Calculated properties

* LiBi3O6 [#146]: r2SCANh theoretical bandgap 3.09 eV
* Sc2WC2 [#12], spin-orbit: if heavy: Eliashberg theory (on r2SCAN's linear response, with PBEsol's spin-orbit correction) superconducting T_c within the isotropic approximation to Eliashberg theory 1.0 K, superconducting transition temperature from anisotropic Eliashberg theory in r2SCAN, including any correction for spin-orbit coupling 1.0 K, electron-phonon mass enhancement parameter λ 0.44, logarithmic average phonon frequency ω_log in r2SCAN, including any spin-orbit correction 28.1 meV, γ (r2SCAN, with SOC correction if any) 6.82 mJ/(mol K²), clean-limit λ_L (r2SCAN, SOC-corrected where applicable) 82 nm
* Sr3Ag2O5 [#71]: Boltzmann equation in r2SCAN wave-like tunneling fraction of the lattice thermal conductivity at 300 K from the Boltzmann transport equation with r2SCAN 11.69 %, average phonon broadening relative to mode frequency at 300 K from the BTE with the r2SCAN functional 5.04 %
* In3Sn10Bi3 [#189]: r2SCAN+rVV10 V/N 28.8 Å³/atom
* Fe3GaN [#166]: r2SCAN net spin moment 0.00 μ_B/atom
* InAlO2 [R-3m]: r2SCAN bulk modulus B_0 168 GPa
* CuHg2GaTe4 [#121]: r2SCAN+rVV10 (remark: without scattering by electrons) κ_lat along the a axis at 300 K from the phonon Boltzmann equation in r2SCAN 1.56 W/(m·K), lattice contribution to the thermal conductivity along b at 300 K (Boltzmann transport, r2SCAN meta-GGA) 1.56 W/(m·K), r2SCAN BTE lattice thermal conductivity along c at 300 K 0.94 W/(m·K), directionally averaged lattice thermal conductivity κ_l at 300 K for a monoisotopic composition (Peierls–Boltzmann equation, r2SCAN) 1.36 W/(m·K), lattice thermal conductivity along the most conductive direction at 300 K (BTE, r2SCAN) 1.56 W/(m·K)
* Ti2NiBe3 [#166]: r2SCAN net spin moment 0.34 μ_B/atom
* ThZr4 [#87]: r2SCAN crystal density 7.98 g/cm^3, ΔE vs. competing phases 60 meV per atom, atomization energy per atom 5.67 eV per atom, DOS(E_F) 1.19 per eV per atom
* LaHg2(11-22) surface [#191]: r2SCAN work function φ 3.29 eV
* PtCdBi [F-43m]: r2SCAN+rVV10 modulus of elasticity in shear 28 GPa, Young's modulus (Y) 76 GPa
* MnFeGa [Pnma], (101) surface: r2SCAN work function φ 4.23 eV
* Cs2Zn3F8 [#12]: HSE06 theoretical bandgap 6.49 eV
* Cu2CdGeTeS3 [#8], temperature: 600, carriers: holes, doping: 19: r2SCAN's bands with HSE06's correction to the gap (with spin-orbit coupling) theoretical SOC-corrected band gap 1.23 eV
* chromium(II) orthosilicate [#70]: Boltzmann equation in r2SCAN wave-like tunneling fraction of the lattice thermal conductivity at 300 K from the Boltzmann transport equation with r2SCAN 2.70 %, average frequency-normalised phonon broadening at 300 K at the r2SCAN level 1.2 %
* tin dioxide [#152]: r2SCAN V/N 16.7 Å³/atom; vs experiment: SnO2 (P42/mnm): volume = 11.91 Å³/atom (diffraction)
* SrIn2As2 [#10]: perturbation theory (r2SCAN) high-frequency dielectric constant ε_∞ used in the AMSET calculation 11.5
* V3B2 [P4/mbm], (111) surface: r2SCAN work function φ 4.62 eV
* Li3LaBi2 [#164]: Boltzmann equation in r2SCAN+rVV10 wave-like tunneling fraction of the lattice thermal conductivity at 300 K from the Boltzmann transport equation with r2SCAN 1.91 %, maximum-to-minimum directional phonon thermal conductivity ratio at 300 K from vdW-corrected r²SCAN 1.31, lattice thermal conductivity along the least conductive direction at 300 K (dispersion-corrected r2SCAN) 3.52 W/(m·K), average frequency-normalised phonon broadening at 300 K from r2SCAN including dispersion interactions 2.0 %, average κ_L at 300 K (BTE, r2SCAN) 4.25 W/(m·K)
* monazite-type strontium selenate: HSE06 theoretical direct gap E_g^dir 6.03 eV
* WSi(2 2 1) surface [#198]: r2SCAN E_surf 2.57 J m⁻²
* Sm3MnAlS7(20-21) surface [#173]: r2SCAN E_surf 0.74 J m⁻²
* Rb2Sc4O7 [#162]: DD-r2SCANH with spin-orbit coupling theoretical bandgap 7.29 eV
* Ag2HgSnTeS3 [#1], temperature: 600, bands: hse06, carriers: holes, doping: 19: perturbation theory (r2SCAN) high-frequency dielectric constant ε_∞ used in the AMSET calculation 9.4
* MnInAlS4 [I-4]: r2SCAN+rVV10 net spin moment 0.00 μ_B/atom
* strontium tellurate(0 1 0) surface [#60]: r2SCAN E_surf 0.68 J m⁻²
* HoPtGe [#62]: PBEsol with the coupling to phonons γ 4.33 mJ/(mol K²)
* MnTi3Se6 [R-3]: r2SCAN V/N 21.1 Å³/atom
* SrMgIn3 [#119]: r2SCAN bulk modulus B_0 42 GPa
* Ca5Ga2Sb6 [#55]: r2SCAN+rVV10, Reuss's bound at 300 K bulk modulus in the Reuss approximation at T = 300 K from the r2SCAN meta-GGA 41.6 GPa; vs experiment: bulk modulus = 40.9 GPa (speed of sound)
* KY2CuS4 [#63]: HSE06 birefringence at 248 nm from the HSE06 band structure 0.312, 248 nm refractive index calculated with the HSE06 hybrid functional 2.49
* Ca3Ga2Ge4O14 [C2]: Boltzmann equation in r2SCAN wave-like tunneling fraction of the lattice thermal conductivity at 300 K from the Boltzmann transport equation with r2SCAN 53.17 %, r2SCAN Boltzmann-transport lattice thermal conductivity anisotropy (highest/lowest direction) at 300 K 1.29, lowest principal lattice thermal conductivity at 300 K from the phonon Boltzmann equation with r2SCAN force constants 1.23 W/(m·K), average phonon broadening relative to mode frequency at 300 K from the BTE with the r2SCAN functional 5.18 %, r²SCAN-calculated mean κ_ph at 300 K 1.37 W/(m·K)